TiPtAg [No. 107]; MACE-MPA-0 (machine-learned potential); frequency of the lowest Γ-point optical mode (negative values denote imaginary frequencies) 117.6 cm-1
HfVGa [No. 74]; DFT (PBEsol); bulk modulus B 150 GPa
ScMnAsO [No. 129], biaxial ε∥ = +0.5%, (001) plane; DFT (PBEsol) (remark: without LO-TO splitting); highest optical phonon frequency at Γ 548 cm-1
Mo2SSe2Te [No. 156]; r2SCAN+rVV10; density ρ 6.693 g/cm^3; average nearest-neighbor distance 2.532 angstrom; lattice parameter a 3.341 angstrom; cell length c 13.08 angstrom; average of the 6 shortest interatomic distances from the Mo site 2.563 angstrom
Co5Ga [No. 65]; DFT-LDA (remark: doubtful: it includes the strain energy of another functional's geometry); formation energy -0.08 eV atom⁻¹
w-boron monoarsenide, at p = 8 GPa; DD-RSH-CAM; calculated smallest valence-to-conduction band gap at the same k-point 3.260 eV [experimental value: BAs (zinc blende, F-43m) at ambient pressure: smallest direct gap 4.12 eV (300 K, spectroscopic ellipsometry)]
BeCdGeTe4 [No. 82]; HSE06 hybrid DFT; formation energy -0.32 eV atom⁻¹
HfZr2NiRu2 [I4mm]; SevenNet-l3i5 (machine-learned potential) (remark: doubtful: the cell and its end members may not have kept one structure); E_mix (ref. HfZr2Ru3 and HfZr2Ni3, both P4/mmm) 15.54 meV/atom
HfSn3S3Se5 [P3m1], +1% uniaxial strain along [11-20]; DFT-LDA; volume 23.5 Å³/atom
Sr2IrRuFe2Ge4 [No. 21]; r2SCAN meta-GGA; density of states N(E) averaged over approximately EF ± 0.4 eV 0.544 states/eV per atom; DOS spin polarization near EF -10.38 %; maximum zone-centre vibrational frequency of the computational cell 253.4 cm-1; maximum spin magnetic moment on a single atom 2.740 μB; E_mix (ref. SrRuFeGe2 and SrIrFeGe2, both I-4m2) 2.998 meV/atom
yttrium monoaluminate [No. 156], biaxial ε∥ = -2%, (0001) plane; PBEsol on HSE06 bands + SOC; directionally averaged electron mobility at 300 K 92.64 cm2/V·s; μn (∥ strain plane, avg., 300 K) 110.4 cm2/V·s; μe,⊥(300 K) along the strain-plane normal 57.08 cm2/V·s
InCu2Sb [Pmmm]; DFT (PBEsol); density of states N(E) averaged over approximately EF ± 0.2 eV 0.384 states/eV per atom; average electron speed at the Fermi level 10.19 10⁵ m/s